DFT results

Task: estimate the PET-OMat-S (machine-learned potential) result for a sheet of nickel ditelluride.
Answer: lowest ω_opt(Γ) (< 0 if imaginary) 102.5 cm-1

Q: What does GW (G0W0 from PBE) give for rocksalt lead monoselenide (at 2 gigapascals)?
A: The computed bandgap is 0.61 eV.
In the lab, PbSe (rocksalt, Fm-3m) at ambient pressure shows a band gap of 0.26 eV (direct).

Task: estimate the DFT (LDA) result for Mo2 S3 Se5 W2 in P3m1, trigonal (remark: doubtful: it includes the strain energy of another functional's geometry).
Answer: ΔE_f -0.81 eV per atom

Task: estimate the DFT-PBEsol result for Hf1 O6 Sn2 Ti1 in Amm2, orthorhombic (+2.4% uniaxial strain parallel to [001]).
Answer: lattice parameter a 7.777 angstrom, cell length b 5.713 angstrom, unit cell dimension c 6.069 angstrom, volumetric mass density 6.894 g/cc, ⟨d_NN⟩ 1.969 angstrom and shortest O nearest-neighbour distance 1.818 angstrom

Q: What does PBE+D3(BJ) give for NbWSe2S2 in P3m1?
A: The density of states within about 0.2 eV of the Fermi energy is 0.464 states/eV per atom.

Q: What does rigid-ion Morse (force field) give for Ge1 O4 Ti1 in P-421m, tetragonal (biaxial ε_∥ = +1.6%, (001) plane)?
A: The E_strain is 6.827 meV atom⁻¹ and the average in-plane stress (σ_xx + σ_yy)/2 (tensile > 0) is 6.608 GPa.

Q: What does PET-OMat-S (machine-learned potential) give for IrAl5 in R-3c (-0.8% biaxial strain in the (0001) plane)?
A: The atomic volume is 15.1 Å^3/atom.

Q: What does DFT-PBEsol give for rocksalt lanthanum monotelluride in Fm-3m, cubic?
A: The bulk modulus is 62 GPa.
Experiment gives LaTe (Fm-3m) a bulk modulus of 60.6 GPa.

Q: What does DFT-HSE06 give for dibismuth tritelluride in R-3m, rhombohedral?
A: The computed min. direct gap is 0.575 eV.
As measured, it has a smallest direct gap of 0.18 eV.

Q: What does DFT-r2SCAN give for Na1 S2 V1 in C2/m, monoclinic (biaxial ε_∥ = +1.5%, (001) plane)?
A: The net magnetic moment μ is 0.00 μB per atom.

Q: What does PET-MAD-S 1.6+D3(BJ) (machine-learned potential) give for potassium tetrathiophosphate in I-42m, tetragonal (remark: without LO-TO splitting)?
A: The highest phonon wavenumber at q = 0 (without LO–TO splitting) is 536 cm-1.

Task: estimate the r2SCAN+rVV10 result for AlBN2 in Pmm2 (at 1.5 GPa).
Answer: atomic volume 10.4 Å^3/atom